Calculated properties

La3SnSb2 in Immm, (010) surface, 9.7 Å film | DFT-PBEsol | surface formation energy 0.6 J/m^2
Ba₂Pt₃ZnSi₄ in C222, orthorhombic, Sr atom occupying a Ba lattice site (Sr_Ba), 1 in every 6 substituted | DFT-r2SCAN | cell length a 6.202 Å | b 6.205 Å | unit-cell edge length c 10.15 Å | average distance from the dopant site to its 18 nearest neighbors 3.371 Å | relative variation of the volume per atom -1.128 %
Cd₄SnS₅ in I4/mmm, tetragonal | DFT-r2SCAN | average volume per atom 21 Å^3/atom
HfIr₈(1 1 0) in I4/mmm, tetragonal, film thickness 11.6 Å | DFT-HSE06 | E_vac − EF 5.2 eV
LaScAu₄In₂ in R3̄m, rhombohedral | DFT-PBEsol | mean density of states in a window of roughly ±0.4 eV centred on EF 0.442 states/eV per atom
Sc₂CuGe₂(0 1 0) in C2/m, monoclinic, film thickness 8.1 Å | DFT-HSE06 | E_vac − EF 4.0 eV
NaCaVO₄ in Cmcm, orthorhombic, Sn atom occupying a vanadium lattice site (Sn_V), 1 in every 4 substituted | r2SCAN+D3(BJ) | ΔE_sub 7.0 eV
MgHg₂Zn₂Se₅(1 0 0) in I4̄m2, tetragonal, film thickness 6.2 Å | DFT-PBEsol | ionization potential 5.4 eV
YIn₇ in Fm3̄m, cubic, Tl atom occupying an In lattice site (Tl_In) (next to 10 In and 2 Y), 1 in every 28 substituted | HSE12s | mean density of states in a window of roughly ±0.4 eV centred on EF 0.434 states/eV per atom
Ni₇Ru in P6̄m2, hexagonal | MACE-MPA-0 (machine-learned potential) | shear modulus (VRH average) 90.06 GPa | Young's modulus (Voigt–Reuss–Hill average) 236.6 GPa | highest Γ-point phonon frequency of the simulation cell 261.9 cm⁻¹ | enthalpy of mixing ΔH_mix with respect to pure P63/mmc ruthenium and P63/mmc nickel 53.46 meV per atom | νH 0.313 | vL (polycrystal) 5.950 km/s
TaAsTe(1 0 0) in Immm, orthorhombic, film thickness 7.1 Å | DFT-HSE06 (remark: doubtful: it includes the strain energy of another functional's geometry) | surface formation energy 1.1 J/m^2
NaLiZnSe₂(1 1 0) in C2/m, monoclinic, film thickness 7.6 Å | DFT-HSE06 | ionization potential 5.9 eV
In4Se3S, neutral Se vacancy (site 3 of 6) in a sheet, 32-atom cell | DFT-r2SCAN | height difference Δz between the highest and lowest atoms 5.613 Å | average displacement of first-nearest-neighbor atoms away from the defect site -0.267 Å | greatest distance moved by any host atom 0.443 Å
Ti₄SnTe₈(0 0 1) in F4̄3m, cubic, film thickness 5.6 Å | HSEsol | computed E_gap 0.4 eV
MgCd₃S₃Se(112̄0) in P3m1, trigonal, film thickness 4.1 Å | DFT-HSE06 | ionization potential 6.8 eV
Ti₅RuFe₄ in P4/mmm, tetragonal | DFT-r2SCAN | mean density of states in a window of roughly ±0.2 eV centred on EF 0.195 states/eV per atom | shear modulus (VRH average) 116.0 GPa | Young's modulus (Voigt–Reuss–Hill average) 294.0 GPa | c11 429.9 GPa | c12 94.01 GPa | c13 103.2 GPa
Cd₄HgSeTe₄(1 0 0) in Imm2, orthorhombic, film thickness 9.1 Å | TASK | computed E_gap 2.1 eV
K₂Na₃AuO₄ in C2/m, monoclinic, neutral K vacancy (V_K), supercell of 30 atoms | r2SCAN+D3(BJ)-ATM | net spin magnetization integrated over the cell 1 Bohr magnetons | maximum local spin moment 0.114 Bohr magnetons
BaAg₂GeS₄(0 0 1) in I222, orthorhombic, film thickness 15.9 Å | DFT-r2SCAN | electron affinity 3.5 eV
PbBiO₂Cl in P2₁/m, monoclinic | DFT-HSE06 | computed maximum gap around the Fermi energy 3.161 eV | computed energy separation between the highest filled and lowest empty states 3.161 eV [measured: PbBiO2Cl (alloy, I4/mmm): band gap = 2.4 eV (absorption edge in diffuse reflectance at ambient pressure)]
ZnN₄H₈Cl₂ in C2/m, monoclinic, S atom occupying a Cl lattice site (S_Cl), 1 in every 6 substituted | RS-DDH | computed energy separation between the highest filled and lowest empty states 3.454 eV | net spin magnetization integrated over the cell 1 Bohr magnetons | maximum local spin moment 0.668 Bohr magnetons
Cu₂GeO₃(0 1 0) in Cc, monoclinic, film thickness 10.6 Å | HISS | ionization potential 7.2 eV
Cu₂Si(101̄0) in P6̄2m, hexagonal, film thickness 4.0 Å | DFT (LDA) | E_vac − EF 5.0 eV
orthorhombic LaTaO₄, Hf atom occupying a La lattice site (Hf_La), 1 in every 4 substituted | DFT-r2SCAN | ΔE_sub 1.8 eV
HfTiTaPd in P4mm, tetragonal | MACE-MPA-0 (machine-learned potential) | shear modulus (VRH average) 46.79 GPa | Young's modulus (Voigt–Reuss–Hill average) 127.4 GPa | c11 203.2 GPa | c12 128.8 GPa | c13 130.5 GPa | c33 192.5 GPa
Co2PtSi2 in P4/mbm, (100) surface, 6.6 Å film | DFT-PBEsol | net magnetization 0.1 μB per atom
HNiOCl(0 1 0) in R3m, rhombohedral, film thickness 4.9 Å | DFT-PBEsol | ionization potential 5.8 eV
Sn₂TiO₄ in P4₂/mbc, tetragonal | DFT-HSE06 (remark: doubtful: it includes the strain energy of another functional's geometry) | formation energy from the elements -2.1 eV atom⁻¹
Sc₆PtP₂Se₃ in P1̄, triclinic, neutral Se vacancy (V_Se) (site 2 of 2), supercell of 36 atoms | rev-vdW-DF2 | mean density of states in a window of roughly ±0.4 eV centred on EF 0.565 states/eV per atom
CoCuAl₂(1 1 0) in Fm3̄m, cubic, film thickness 4.1 Å | DFT-HSE06 (remark: doubtful) | E_vac − EF 4.6 eV
Hf₄TiS₁₀ in P3̄m1, trigonal | LC-ωPBE | computed maximum gap around the Fermi energy 5.739 eV | computed energy separation between the highest filled and lowest empty states 5.739 eV
PtPd6Au2 in C2/m, (001) surface, 15.8 Å film | DFT-HSE06 | computed E_gap 0.0 eV